MoNbSe4 [P-6m2, No. 187], under an applied pressure of 6 GPa by PBE+D3(BJ) -> volume 18.6 Å³ per atom
SrCaTi2O6 [I-42m, No. 121] by LDA -> volume 11.1 Å³ per atom
ordered Mg0.625Cd0.375S [P-4, No. 81], -0.5% axial strain in the [100] direction by SevenNet-0 (machine-learned potential) -> volume 24.2 Å³ per atom
SnGeSi2O8 [Pm, No. 6], under an applied pressure of 2.5 GPa by rigid-ion Morse (force field) -> volume 9.4 Å³ per atom
Na2PO8Cl [P3, No. 143] by PBEsol -> volume 25.8 Å³ per atom
ScGa2AlN4 [P3m1, No. 156] by PET-OMAD-S (machine-learned potential) -> volume 11.8 Å³ per atom
BAl3N4 [P-43m], at 4 GPa by LDA -> volume 8.9 Å³ per atom
CdZn4Se5 [I-4m2], +1.2% biaxial strain in the (001) plane by PBE -> volume 25.0 Å³ per atom
ilmenite-type CaSnO3, under an applied pressure of 3 GPa by rigid-ion Morse (force field) -> volume 13.1 Å³ per atom [experiment: CaSnO3 (R-3) at ambient pressure: volume 13.29 Å³/atom (diffraction)]
LiBS2 [R3m], at 6 GPa by PW91 -> volume 14.1 Å³ per atom
Ca2BiTaO6 [I4/m], at 5 GPa by PBE -> volume 13.9 Å³ per atom
In3Ga2AlSb6 [P3m1, No. 156], 0% unlike-species pairs, P3m1 ordering by PBEsol -> volume 31.7 Å³ per atom
In3Al2As4Bi [R3m, No. 160] by PBE -> volume 28.9 Å³ per atom
lonsdaleite (C), under an applied pressure of 8 GPa by GFN1-xTB (tight binding) -> volume 5.5 Å³ per atom [experiment: C (P63/mmc) at ambient pressure: volume 5.56 Å³/atom (diffraction)]
Mg2Cu [P6_222, No. 180] by PBEsol -> volume 17.6 Å³ per atom [experiment: Mg2Cu (Fddd): volume 18.22 Å³/atom (diffraction)]
InGa2AlSb4 [P1], P1 order with 60% unlike pairs by PET-OMat-S (machine-learned potential) -> volume 31.6 Å³ per atom